Simulation summary

DFT-PBEsol predicts that the (11-20) surface of Si3C (R3m) (6.6 Å film) has a vacuum work function of 4.81 eV.
r²SCAN+SOC predicts that the (110) surface of Ti2AgCu (P4mm) (6.7 Å film) has a vacuum work function of 4.34 eV.
DFT-HSE06 predicts that the (100) facet of orthorhombic OsSb2 (Pnnm) (d_slab = 11.9 Å) has a vacuum work function of 4.76 eV.
DFT-PBEsol gives the (110) facet of tetragonal Ti2CN (P4/mmm) (d_slab = 4.2 Å) a vacuum work function of 3.34 eV.
DFT-PBEsol predicts that a (001)-oriented film of HfTa2Si6 (film thickness ca. 13 Å, {0001} surface in the underlying hexagonal setting, Sn substitution at the outermost Si positions) has a vacuum work function of 4.01 eV.
DFT-PBEsol gives the (010) surface of TiW (Cmmm) (13.7 Å film) a vacuum work function of 4.66 eV.
PBE+D3(BJ) predicts that a sheet of WMo2ReS8 (Pm) (2 layers) has a vacuum work function of 4.14 eV.
WC gives the (110) surface of Nb (Im-3m) (11.7 Å film) a vacuum work function of 4.94 eV. As measured, it has a work function of 4.63 eV ((110) face).